Calculated properties

formula; space group; system; method; remark; result; experiment
alpha′-Ag3In; Pm-3m; -; DFT-PBEsol; doubtful; density of states within about 0.2 eV of the Fermi level 0.296 states/eV per atom; -
NiAs-type ZrTe; -; -; CHGNet 0.3.0 (machine-learned potential); -; volume 24.2 Å³ per atom; volume 22.75 Å³/atom (diffraction)
tetragonal In2AlSbAs2; I-4m2; -; DFT-PBEsol; -; lowest optical phonon at the zone centre (negative if imaginary) 38.47 cm⁻¹; -
WMoSi4; Cmmm; -; DFT-PBEsol; -; formation energy -0.53 eV per atom; -
berndtite (SnS2); P-3m1; -0.5% (0001) biaxial strain; PET-OMAD-S+D3(BJ) (machine-learned potential); -; volume 20.9 Å³ per atom; -
MgO; -; -; DFT-PBEsol; -; "density 3.585 g/cm³; mean distance to the nearest neighbour 2.105 Å; lattice constant a 4.211 Å; mean distance from the O site to its 6 nearest neighbours 2.105 Å"; density 3.58 g/cm³ (Irtran 5), a = 4.213 Å (face-centred cubic)
P-Ti3AlC; -; -1.5% (001) biaxial strain; DFT-PBEsol; -; "resistivity times mean free path, ρλ (along c) 14.17 10⁻¹⁶ Ω m²; energy relative to the unstrained cell 8.080 meV/atom; mean in-plane stress, positive in tension -6.264 GPa"; -
orthorhombic AgMo; Cmme; -; DFT-r2SCAN; -; computed band gap 0.00 eV; -
cubic KTaO3; -; +1.2% (001) biaxial strain; GW (G₀W₀@PBE); -; computed band gap 3.29 eV; KTaO3 (Pm-3m): band gap 3.5 eV (n-type)
trigonal GaBP2; P3m1; +1% (0001) biaxial strain; DFT-PBE; -; "energy relative to the unstrained cell 2.451 meV/atom; mean in-plane stress, positive in tension 2.386 GPa"; -
cubic NbFeAs; F-43m; -; DFT-PBEsol; -; mean electron effective mass 0.29 electron masses; -
trigonal Mg3Sb2; P-3m1; ε_[11-20] = -1.5%, uniaxial; GW (G₀W₀@PBE); -; computed smallest direct gap 1.744 eV; -
L12 ScPd3; -; -; DFT (LDA); -; bulk modulus 187 GPa; -
rocksalt BaSe; Fm-3m; under an applied pressure of 6 GPa; GLLB-SC; -; hole mass (harmonic mean over directions) 0.478 m_e; -
A15 V3Ir; -; -; DFT-r2SCAN; -; volume 13.5 Å³ per atom; volume 13.70 Å³/atom (diffraction)
hexagonal NbWC2; P-6m2; -; DFT-PBEsol; -; "resistivity from phonons at 300 K (in the basal plane) 21.84 μΩ cm; resistivity from phonons at 300 K (along c) 98.14 μΩ cm; electron-phonon coupling constant λ 0.539; electrons' mean free path at 300 K 4.708 nm"; -
NiSi3P4; I-42m; -1% biaxial strain in the (001) plane; DFT-r2SCAN; -; volume 17.1 Å³ per atom; unstrained NiSi3P4 (I-42m): volume 17.22 Å³/atom (diffraction)
cubic K3Bi; -; under an applied pressure of 1 GPa; DFT-PBEsol; -; mean electron effective mass 0.07 electron masses; -
hexagonal ZrWAlC; P-6m2; -; DFT-PBEsol; -; "lowest optical phonon at the zone centre (negative if imaginary) 63.75 cm⁻¹; resistivity from phonons at 300 K (in the basal plane) 55.18 μΩ cm; resistivity from phonons at 300 K (along c) 114.8 μΩ cm; electrons' mean free path at 300 K 2.467 nm"; -
rocksalt KF; -; -; DFT-PBEsol; -; volume 18.5 Å³ per atom; volume 19.11 Å³/atom (diffraction)
wurtzite MgSe; P63mc; +2% (0001) biaxial strain; PBE0@PBE; -; computed band gap 4.00 eV; unstrained MgSe (zinc blende, F-43m): band gap 4.05 eV (300 K)
wurtzite ZnS; -; +2.25% (0001) biaxial strain; DFT-PBEsol; -; "lattice constant a 3.863 Å; lattice constant c 6.117 Å; density 4.093 g/cm³; mean distance to the nearest neighbour 2.329 Å; shortest distance from Zn to its first shell of neighbours 2.329 Å; longest distance from Zn to its first shell of neighbours 2.347 Å"; unstrained ZnS (wurtzite 2H, P63mc): a = 3.82, c = 6.26 Å (synthetic), density 4.09 g/cm³ (X-ray density)
BaMg3S4; Pm-3m; -; DFT-PBE; -; volume 23.1 Å³ per atom; -
tetragonal TiTaRu2; P4/mmm; -; DFT-r2SCAN; -; "density of states within about 0.2 eV of the Fermi level 0.713 states/eV per atom; mean Fermi velocity 3.200 10⁵ m/s; Drude plasma energy (mean over directions) 4.500 eV; Drude plasma energy (in the basal plane) 4.544 eV; Drude plasma energy (along c) 4.411 eV; resistivity times mean free path, ρλ (mean over directions) 10.81 10⁻¹⁶ Ω m²"; -